DFT results

compound, symmetry, system, method, remark, result, measured
SnTe₅, P2/m, -, optB86b-vdW, -, particle elongation (Gibbs–Wulff construction) 1.001; flatness of the Wulff construction 1.13; percentage area of the main crystallographic form in the equilibrium habit 17 %; Wulff-averaged surface energy 0.37 J m⁻²; energy of formation of a 5 nm nanocrystal 0.033 eV per atom; sphericity of the equilibrium crystal shape 0.95, -
ordered ZnSn₀.₅Ge₀.₅P₂, I4̄, -, "derived from HSE06, and from the study of doping limits (r2SCAN+rVV10, against HSE06's band edges)", -, doping-limit window width 1.50 eV, -
Y₃C, C2/m, -, r2SCAN+D4, -, calculated bandgap 0.0 eV, -
Nb₂Al, P4₂/mnm, -, r²SCAN, -, G 90 GPa; elastic modulus (E) 229 GPa, -
ZnAlAsSe, Pmn2₁, -, r²SCAN, -, ΔE_f -0.7 eV per atom, -
Cu3Au-type ScIr₃, -, -, r2SCAN+rVV10, -, G 126 GPa; elastic modulus (E) 328 GPa, -
Ba4As3, I-43d, (100) surface, r²SCAN, -, adsorption energy of intact H₂ (r²SCAN) -0.10 eV, -
Ti₃Nb₂Ge₃, P6₃/mcm, (0001) face, r²SCAN, -, work function Φ 3.5 eV, -
RuNb7Si8O32, I-42m, -, r²SCAN, the magnetic order is undecided, total magnetic moment per atom 0.0 μ_B/atom, -
Li₃Au₂In₃, R3m, -, r²SCAN, -, total magnetic moment per atom 0.0 μ_B/atom, -
Sr₂PbTeO₆, C2/m, -, HSE06, -, total magnetic moment per atom 0.0 μ_B/atom, -
BiAs, R3m, (0001) face, r²SCAN, -, surface energy per unit area 0.3 J m⁻², -
Zn₁₁BeW₁₂O₄₈, C2, -, r2SCANh, -, ΔE_f -2.1 eV per atom, -
K₂PbO₃, Cmc2₁, -, HSE06, -, calculated bandgap 2.7 eV, -
Sr3Ga2O6, R-3m, -, r²SCAN, -, cell volume per atom 16 Å^3/atom, -
TiAl₂Si, I4̄m2, -, "r2SCAN, from the elastic constants", -, longitudinal sound velocity v_l (polycrystalline average) 8.47 km s⁻¹; transverse elastic wave velocity v_t of the polycrystalline material 5.29 km s⁻¹; elastic Debye temperature 707 K, -
B2 YCu, -, -, r2SCAN+rVV10, -, ΔE_f -0.2 eV per atom, formation enthalpy -39 kJ/mol
Cu2ZnGeTe2S2, C2, -, r²SCAN, -, ΔE_f -0.4 eV per atom, -
CuNi8Rh15O32, Cm, -, r2SCAN+U, -, bulk modulus K 192 GPa, -
DyPdIn₅, P4/mmm, (100) face, r²SCAN, -, surface energy per unit area 0.8 J m⁻², -
YTe₃, Cmcm, -, r2SCAN+rVV10, -, theoretical density 6.53 g/cm3; energy relative to competing phases -21 meV atom⁻¹; crystal binding energy relative to isolated atoms 4.05 eV per atom; density of states at the Fermi level 0.20 per eV per atom, -
Co₂MnGe, Cmcm, -, r²SCAN, -, calculated bandgap 0.0 eV, "Co2MnGe (L21 Heusler, Fm-3m): band gap 0 eV (metallic, no gap)"
Mg₅ZnO₆, C2/m, "(101̄) face, atoms: as cut", r²SCAN, -, VBM depth below vacuum (semi-local functional) 4.76 eV; electron affinity (semilocal DFT) 0.26 eV, -
Ti5CO2N2, R-3m, -, r²SCAN, -, ΔE_f -2.1 eV per atom, -